DFT results

Compound  Space group  Case  Functional  Result  measured
rhombohedral InBNP  R3m, #160  at 10 GPa  DFT (r2SCAN)  cell parameter a 3.296 angstrom; cell length c 16.64 angstrom; theoretical density 5.426 g/cm3; average nearest-neighbor distance 1.787 angstrom; smallest first-neighbour distance of boron 1.512 angstrom; d_max from B to its first coordination shell 1.512 angstrom  -
rhombohedral ordered In₀.₆Al₀.₄P₀.₄Sb₀.₆  R3m, #160  uniaxial strain ∥ [11̄00]: +3%  DFT (r2SCAN)  cell parameter a 4.407 angstrom; cell length c 53.33 angstrom; theoretical density 4.680 g/cm3; average nearest-neighbor distance 2.611 angstrom; smallest first-neighbour distance of indium 2.562 angstrom; d_max from In to its first coordination shell 2.807 angstrom  -
monoclinic NbLi₅O₅  C2/m, #12  -  hybrid DFT (HSE06)  cell parameter a 9.681 angstrom; lattice constant b 3.993 angstrom; cell length c 5.774 angstrom; theoretical density 3.264 g/cm3; average nearest-neighbor distance 1.952 angstrom; lattice parameter β (conventional cell) 108.8 deg  -
hexagonal BeKP  P6̄m2, #187  -  DFT (r2SCAN)  cell parameter a 3.735 angstrom; cell length c 5.162 angstrom; theoretical density 2.106 g/cm3; average nearest-neighbor distance 2.559 angstrom  -
rhombohedral CoSrF₆  R3̄m, #166  -  DFT (r2SCAN)  cell parameter a 7.131 angstrom; cell length c 6.866 angstrom; theoretical density 4.293 g/cm3; average nearest-neighbor distance 1.946 angstrom; smallest first-neighbour distance of fluorine 1.846 angstrom; d_max from F to its first coordination shell 1.846 angstrom  -
moganite (SiO₂)  -  (010) biaxial strain, ε = +1.5%  DFT (r2SCAN)  cell parameter a 14.00 angstrom; lattice constant b 4.874 angstrom; cell length c 8.842 angstrom; theoretical density 2.548 g/cm3; average nearest-neighbor distance 1.613 angstrom; smallest first-neighbour distance of oxygen 1.612 angstrom  unstrained SiO2 (phase not stated): density 2.65 g/cm³ (crystalline)
orthorhombic Sn₂AgNi₂Pd  Cmmm, #65  (100) biaxial strain, ε = +0.8%  DFT (r2SCAN)  cell parameter a 5.428 angstrom; lattice constant b 9.364 angstrom; cell length c 4.236 angstrom; theoretical density 8.778 g/cm3; average nearest-neighbor distance 2.636 angstrom; smallest first-neighbour distance of palladium 2.696 angstrom  -
orthorhombic AlRuZr  Cmcm, #63  -  DFT (r2SCAN)  cell parameter a 4.097 angstrom; lattice constant b 9.345 angstrom; cell length c 5.373 angstrom; theoretical density 7.080 g/cm3; average nearest-neighbor distance 2.643 angstrom  -
monoclinic ordered In₀.₂Ga₀.₈As₀.₈Sb₀.₂  Cm, #8  -  DFT (r2SCAN)  cell parameter a 13.72 angstrom; lattice constant b 4.133 angstrom; cell length c 10.14 angstrom; theoretical density 5.413 g/cm3; average nearest-neighbor distance 2.487 angstrom; lattice parameter β (conventional cell) 119.6 deg  -
RbNa2Sc3Se6  Cm  -  hybrid DFT (HSE06)  cell parameter a 6.842 angstrom; lattice constant b 11.85 angstrom; cell length c 7.789 angstrom; theoretical density 4.072 g/cm3; average nearest-neighbor distance 2.803 angstrom; lattice parameter β (conventional cell) 107.0 deg  -
orthorhombic CaGeO₃ perovskite  -  -  DFT (r2SCAN)  cell parameter a 5.286 angstrom; lattice constant b 7.448 angstrom; cell length c 5.261 angstrom; theoretical density 5.154 g/cm3; average nearest-neighbor distance 1.984 angstrom; smallest first-neighbour distance of oxygen 1.897 angstrom  a = 5.261, b = 5.27, c = 7.447 Å (orthorhombic GdFeO3-type perovskite, single crystal, 300 K, Pbnm setting, single-crystal X-ray diffraction, on the paper's own axes), density 5.17 g/cm³ (perovskite)
CuGaAl  F-43m  -  DFT (r2SCAN)  cell parameter a 5.719 angstrom; theoretical density 5.690 g/cm3; average nearest-neighbor distance 2.477 angstrom; minimum nearest-neighbour distance for Cu 2.477 angstrom  -